At the r2SCAN+rVV10 level, a (100) slab of Mg2AgAlS4 [I-42m, no. 121] (11.3 Å thick) shows a CBM depth below vacuum of 4.51 eV. At the PBEsol level, a (110) slab of ordered Hf0.2Ti0.8N [I4/mmm, no. 139] (6.4 Å thick) shows a WF of 2.77 eV. According to rVV10, neutral antisite selenium on the sulfur sublattice (site 2 of 6) in Mo3VS6Se2 [Pm, no. 6] (24-atom supercell, referenced to the pure elements) has a formation energy E_f of 0.60 eV. According to HSE06, Pb2FeTaO6 [I4/m, no. 87] (remark: not the ground state) has a total magnetic moment per atom of 0.50 μB per atom. At the PBEsol level, Cu substituting for Mn in Hf2MnB2 [P4/mbm] (1 in 6) shows a substitution energy of 0.53 eV. According to HSE06+D3(BJ), 4H-SnS2 has a calculated largest E_g near the Fermi energy of 2.026 eV and a calculated energy separation between the highest filled and lowest empty states of 2.026 eV. As measured, it has a band gap of 2.22 eV (4-layer polytype, optical absorption). At the PBEsol level, a (110) film of Mg3Ir2Ag (about 11 Å thick (on the ordered crystal's own axes)) shows a WF of 4.41 eV. According to MS1, silicon replacing germanium in La2Ni4GeP3 [P-4m2, no. 115] (1 of 4 replaced) has a substitution energy of 0.00 eV. At the r2SCAN level, Ti5Hf2C2N5 [P-1] shows an electronic DOS in a window of about ±0.4 eV centered on the Fermi energy of 0.315 states/eV per atom. According to HSE06, niobium replacing tantalum in wolframite-type ScTaO4 (1 of 4 replaced) has a calculated largest E_g near the Fermi energy of 5.369 eV and a calculated energy separation between the highest filled and lowest empty states of 5.369 eV. At the PBEsol level, Cd2Hg3SeTe4 [C2] shows an atomic volume of 33.2 Å3/atom. According to HSE06, zinc replacing copper in Pd6CuAs [C2/m, no. 12] (1 of 4 replaced) has an electronic DOS in a window of about ±0.4 eV centered on the Fermi energy of 0.381 states/eV per atom. According to HSEsol, a (010) slab of BaCuBiSe3 [P2_1/m, no. 11] (6.2 Å thick) has a VBM depth below vacuum of 4.78 eV. At the PBEsol level, scandium replacing zirconium in BaZrO3 [Imma, no. 74] (1 of 8 replaced) shows a substitution energy of 2.49 eV. According to PBEsol, a neutral vacancy on the calcium sublattice (5-fold site) in Ca2MnGe2 [C2/m, no. 12] (30 atoms/cell) has an electronic DOS in a window of about ±0.4 eV centered on the Fermi energy of 0.502 states/eV per atom, a net spin magnetisation per cell of 0.068 μB and a highest spin moment of any atom of 3.225 μB. According to PBEsol, Mg5VO6 [C2/m, no. 12] (remark: doubtful) has a directionally averaged hole effective mass (harmonic mean) of 4.815 mₑ. At the PET-OMat-S (machine-learned potential) level, a (100) slab of Pt5NiGeSi2 [I-4m2, no. 119] (5.8 Å thick) (remark: doubtful: the cell's symmetry or starting geometry may have kept it from a lower structure) shows a specific surface energy of 1.33 J m-2. At the PBEsol level, Ag2GeSSe2 [Cmc21] shows a Debye temperature from elastic wave velocities of 190.5 K. According to LDA, a neutral vacancy on the selenium sublattice (site 3 of 6) in TiMo2Se6 [P3m1, no. 156] (36 atoms/cell) has an electronic DOS in a window of about ±0.4 eV centered on the Fermi energy of 0.295 states/eV per atom. According to r2SCAN+D3(BJ)-ATM, a neutral hydrogen interstitial in Rb2KRhCl6 [P-3m1, no. 164] (30-atom supercell, referenced to the pure elements) (remark: doubtful: it includes the strain energy of another functional's geometry) has a formation energy E_f of 1.11 eV. According to r2SCAN, neutral antisite molybdenum on the tungsten sublattice (next to 4 Mo and 4 W) in TaW2Mo [F-43m, no. 216] (32-atom supercell, referenced to the pure elements) has a formation energy E_f of 0.09 eV. According to HLE17, a (001) film of ScIrAl2 (about 14 Å thick (on the ordered crystal's own axes), with Ga for the outermost Al) has a WF of 4.84 eV. According to BEEF-vdW, the (100) surface of CaRhBi [Pnma] (14.6 Å film) (remark: doubtful: it includes the strain energy of another functional's geometry) has a specific surface energy of 0.74 J m-2. According to MS-PBEl, the (100) surface of SrRu2GeAs [I4mm] (8.5 Å film) (remark: doubtful: it includes the strain energy of another functional's geometry) has a specific surface energy of 1.59 J m-2.